Simulation summary

Bi2Te3 (No. 166), 2D form, number of layers: 2 by GLLB-SC -> theoretical min. direct gap 1.014 eV [experiment: bulk Bi2Te3 (R-3m): smallest direct gap = 0.18 eV]
Ru3IrO8 (No. 65), Bi on the Ru site (site 2 of 2), 1 of 6 replaced by DFT (PBE) -> a-axis lattice constant 6.479 Å, cell parameter along the b axis 6.536 Å, unit-cell edge length c 6.395 Å, mean distance between the dopant and its 6 nearest neighbours 2.185 Å, lattice volume change on a per-atom basis 5.233 %
(010)-oriented orthorhombic CaCl2 surface (No. 58), t_film = 19.2 Å by DFT (PBE) (remark: doubtful: it includes the strain energy of another functional's geometry) -> surface energy γ 0.2 J/m²
Tl3SiF7 (P4/mbm) by PET-MAD-S 1.6 (machine-learned potential) -> mean atomic volume 16 A^3/atom
In2GaAl2As5 (R3m) by PET-OMAD-S+D3(BJ) (machine-learned potential) -> frequency of the lowest Γ-point optical mode (negative values denote imaginary frequencies) 30.80 cm-1
C15 HfZn2, neutral interstitial H, Zn-rich case, periodic cell with 24 atoms by PET-OMAD-S (machine-learned potential) -> E_f -0.2 eV
FeNi2 (No. 139) by DFT (r2SCAN) -> magnetization M 1.4 μB/atom [experiment: FeNi2 (alloy, Fm-3m): saturation moment per atom = 1.444 μB (2 K, SQUID)]
(010)-oriented ordered NiGe0.5Si0.5 surface (No. 31), t_film = 16.0 Å by DFT (PBEsol) (remark: doubtful: it includes the strain energy of another functional's geometry) -> surface energy γ 2.0 J/m²